First-principles data

Compound & Symmetry & System & Method & Remark & Result & expt. \\
\hline
C5H8NO2⁻ binding to [In(H2O)6]³⁺ in water to give [In(C5H8NO2)(H2O)4]²⁺ with release of 2 H2O & - & ligand, in any protonation state: L-prolinate & DLPNO-CCSD(T)/CBS//B3LYP-D4 plus ωB97M-V/SMD solvation with no outer waters & the same calculation in ωB97M-V/SMD missed its lab check; the method's mean absolute error on like measurements is 9.5 log units & log10 of the binding constant at 25 °C 21.0 & - \\
β-trisilicon tetranitride & - & boron replacing silicon adjacent to antisite silicon on the nitrogen sublattice, on N bonded to 3 Si at 1.73 Å on average, magnetization 1 μB per cell at charge +1 and 0 μB per cell at charge 0 & r²SCAN & the same atoms are lower as another defect; from an extrapolated curve; such barriers missed their lab check, and real ones can be far lower & classical capture barrier from the configuration-coordinate curves (electron capture at charge +1) 2.08 eV & - \\
the reaction CH3OH* → CH3* + OH* on Mo(110) precovered with 1.7 PhEt per nm² & - & 1.75 nm² cell, PhEt: ethylbenzene & r2SCAN+rVV10//rev-vdW-DF2 & the same calculation in rev-vdW-DF2 missed its lab check on clean surfaces' barriers; the search may have missed a lower arrangement of the layer & activation barrier from the adsorbed reactant 1.04 eV; reverse activation barrier from the separately adsorbed products 3.20 eV; energy of the transition state relative to the gas-phase reactant 0.33 eV & - \\
initially bare TiN(100) with 11.2 O_N substitutions per nm² & - & recoil ejection of Ti from the surface, Ti bonded to 5 O atoms of the slab and 0.88 Å lower than the highest atom, initial velocity along the outward normal, 0.71 nm² supercell, T = 0 K & r²SCAN & not checked against measurements; the free atom's calculated spin isn't the real one's & frozen-atom removal energy (to take neutral Ti far away with every atom frozen) 6.02 eV & - \\
dinickel silicide & Pnma, orthorhombic & cell setting with b < a < c & r²SCAN & - & lattice constant a 4.930 Å; lattice constant c 7.010 Å & a = 5.009 Å (powder, X-ray diffraction, on the paper's own axes) \\
the reaction SiH3CH3* → SiH2CH3* + H* on Si-terminated CoSi2(111) precovered with 3.4 acac per nm² & - & 1.49 nm² cell, acac: acetylacetonate & harmonic transition-state theory on RPBE//rev-vdW-DF2 & the layer has a lower arrangement that the search missed & log10 of the reaction probability per collision from the gas (300 °C, if the layer doesn't block it) -25.6 & - \\
vitreous ZrSiO4 & - & one triplet O2 molecule, site of lowest insertion energy in one supercell, nearest atom of the unperturbed glass 2.43 Å from its center, tightest contact O–O 2.44 Å & rev-vdW-DF2 on r2SCAN+rVV10 geometries & not checked against measurements; a learned potential made the glass; the search can miss sites where the gas takes an electron or reacts & solution energy (from the free gas, negative if bound) 0.31 eV & - \\
α-Al2O3(0001) (hydroxylated, bridging OH: 15.3 nm⁻²) & - & gain peak (mostly the O-H stretch of hydrogen-bonded OH bonded to two Al and Hf) in the infrared difference spectrum (after less before, reacting groups only, field normal to the surface, 20 cm-1 line width) of the step O-H* + O-Hf(OH)3* → (O)2Hf(OH)2* + H2O (earlier: HfCl4 binds at O-H and loses Cl as HCl, then H2O replaces the grafted group's Cl with OH, releasing HCl (three times)), 1.4 nm² surface cell & r2SCAN+rVV10 & not checked against measurements; the product may have lower forms & infrared intensity gained (per cell, as that of one line of the same height) 1.1 km/mol & - \\
unpassivated β-Ga2O3(010) & - & reaction TiCl4 → TiCl3* + Cl* (dissociative adsorption), 1.37 nm² supercell & HSE06-D3(BJ)//r2SCAN+rVV10 & r2SCAN+rVV10 missed its lab check on barriers; a higher saddle may lie on the way; a lower path may exist; other bonds change too; the saddle covers only a later part of the step & activation barrier (from the start of the path) 0.01 eV; transition-state energy (relative to the separated reactants) -3.57 eV & - \\
clean Re(0001) & - & ordered monolayer of the amine C4H11N (R-NH2 → RNH2*, R = butyl), grafting density 4.36 molecules/nm², 2 per simulation cell & rev-vdW-DF2 & this kind of calculation missed its lab check; such changes were mostly too negative & change in work function on coating -2.80 eV & - \\
monoclinic hafnium dioxide & - & titanium replacing hafnium adjacent to a native oxygen interstitial, q = -1, S = 1/2, approximately C1 symmetry & HSE06 & this charge is never the stable one & net spin on all the Hf atoms -0.04 electrons; net spin on all the O atoms 1.04 electrons; net spin on all the Ti atoms 0.00 electrons & - \\
C_O defect near the interface between amorphous HfO2 and the amorphous InGaZn4O7 beneath it & - & depth in a-HfO2 = 0.2 Å, relative to interface 1 & HISS & one site in one model; a metastable level in HSE06; includes a wider rearrangement of the stack; an unsure charge correction; its depth differs with its charge; the same calculation in HSE06 missed its lab check & transition level above valence band of amorphous InGaZn4O7 (+5/+4) 1.86 eV & - \\
sinoite (disilicon dinitride oxide) & - & boron replacing silicon adjacent to antisite nitrogen on the oxygen sublattice, charge +2, C1 symmetry, local vibrational mode: the highest of 2, shared by the defect's B and N & HSE06 at r2SCAN's lattice & its lab check passed, but had no case like this; the ground state's spin is unsure & harmonic wavenumber 1544 cm-1 & - \\
hafnium zirconate & Pc, monoclinic & nitrogen replacing oxygen adjacent to titanium replacing hafnium, polar orthorhombic phase, Hf and Zr in alternate (001) planes, charge 0, spin 1/2, on the O site with 2 Hf and 1 Zr at a mean 2.11 Å, about C1 symmetry, nucleus: Zr with 6 O at 2.02 to 2.27 Å and 1 N at 2.29 Å, 2.29 Å from the atom with the most spin & r2SCAN on HSE06 geometries & this charge is never the stable one & net spin on the atom (in its Voronoi cell) -0.007 electrons & - \\
freestanding anatase-phase (I41/amd) TiO2 nanosheet with (101) faces and 6 cation layers & - & Ba-doped on Ti sites in a 2×1 cell, 1 Ba and 1 O vacancy per 39 Å² cell, bare, dopants in the outermost cation layer & one-shot HSE06 on r2SCAN+rVV10 orbitals and geometries & not checked against measurements; one-shot gaps come out too wide in this compound; the k-mesh can miss a band edge & electron affinity (face near the dopants) 1.74 eV; electron affinity (far face) 4.24 eV; calculated band gap (counting any surface states) 4.12 eV & - \\
surface-hydroxylated m-ZrO2(-111) (4.5 OH_br/nm²) & - & surface Zr atom (bonded to 7 O and H; 1.2 Å below the adsorbate-free surface's top heavy atom) beside intact adsorbed SiH2(NEt2)2, adsorbed at a surface density of 0.75 × 10¹⁴ per cm² & PBEsol ΔSCF on r2SCAN+rVV10 geometries & its lab check passed, but had no case like this; a bond of the surface opens; less sure for a transition metal in a compound & core-level Zr 3d5/2 binding-energy shift (relative to the substrate's own line) 0.21 eV & - \\
platinum dialuminide & Fm-3m, cubic & vacancy-mediated sodium diffusion, Al-site substitutional–vacancy pair, vacancy also on the Al site & PBEsol on r2SCAN geometries & not checked against measurements & solute-vacancy binding energy (positive if they attract) 0.33 eV & - \\
a-In–Ga–Zn–O with cation ratio In:Ga:Zn = 1:1:2 & - & O atom (bonded to 1 Ga and 2 Zn; 2.70 Å from the defect) at an O vacancy (charge 0; the missing O was bonded to 2 Ga and 1 Zn; nearest metals Ga at 1.5 Å, Ga at 1.7 Å, Zn at 2.0 Å, Zn at 3.5 Å and Ga at 3.6 Å) & r²SCAN & such values missed their lab check; a learned potential made the glass; the sign means little, as η is near 1 & quadrupole coupling C_Q of ¹⁷O 3.62 MHz; field-gradient asymmetry η 0.96 & - \\
(0001)-oriented wurtzite Al0.67Sc0.33N between short-circuited titanium-terminated TiN(111) electrodes & - & 8 cation planes thick, ordered alloy with zigzag chains of the rarer cation, rock-salt TiN strained to fit the film, abrupt single-domain model, with Al in place of all the outermost cations at its top interface, at the top electrode & RPBE on r2SCAN+rVV10 geometries & the same calculation in r2SCAN+rVV10 missed its lab check; the electrode is strained by up to 5.6%; includes any change in the interface's bonding & change in the electron barrier on polarization switching (pointing away from the electrode minus toward it) -0.92 eV & - \\
the gas-phase ligand exchange Mo((CH3)3CN)2Cl2 + AlH3 → MoH((CH3)3CN)2Cl + AlH2Cl & - & - & transition-state theory with Eckart tunneling on ωB97M-V//ωB97X-D3(BJ) & not checked against measurements; in ωB97M-V at 300 °C it's limited by collisions, so only an upper bound; overstated, as the saddle lies below the reactants; the pair may be trapped as a complex & log10 of the reaction probability per collision (100 °C, high-pressure limit) 0.0; log10 of the reaction probability per collision (200 °C, high-pressure limit) 0.0; log10 of the reaction probability per collision (300 °C, high-pressure limit) 0.0; log10 of the reaction probability per collision (400 °C, high-pressure limit) 0.0 & - \\
reaction Ir(C2H4)2(acac)* → Ir(CH3C(O)CC(CH3)O)(C2H4)2* + H* on Ir(211) precovered with 5.5 H per nm² & - & 1.82 nm² cell, acac: acetylacetonate & r2SCAN+rVV10//rev-vdW-DF2 & the same calculation in rev-vdW-DF2 missed its lab check on clean surfaces' barriers & activation barrier from the adsorbed reactant 1.07 eV; energy of the transition state relative to the gas-phase reactant -1.55 eV; energy of the transition state less that on the clean surface, both relative to the gas 1.43 eV & - \\
H_i near the Al2O3/InP(001) interface with In termination & - & 4.4 Å into the amorphous Al2O3 from interface 1, the upper cation-terminated (001) face of InP against Al2O3, bonded to 1 O at charge +1, bonded to 2 Al at charge -1 & r²SCAN & one site in one model; its depth differs with its charge; the same calculation in HSE06 missed its lab check & effective correlation energy U (charge 0) -3.62 eV & - \\
step in which adsorbed CH2C(O)CHCO and adsorbed O react to give adsorbed CHC(O)CHCO and adsorbed OH on Rh(100) & - & - & r2SCAN+rVV10//rev-vdW-DF2 & not checked against measurements & reaction energy (each species adsorbed separately) 0.41 eV & - \\
F/Si(100)-(2×1) with F-Si-Si-F dimers & - & etch step (*Si)SiF3 + Br2(g) → *SiBr + SiBrF3(g) (Br2 breaking the last Si-Si back bond; once the site has reacted with 2 F2), cell area 1.18 nm² & r2SCAN+rVV10 & may include the relief of strain in an etched pit & length of the new Si-Br bond in the product 2.27 Å & - \\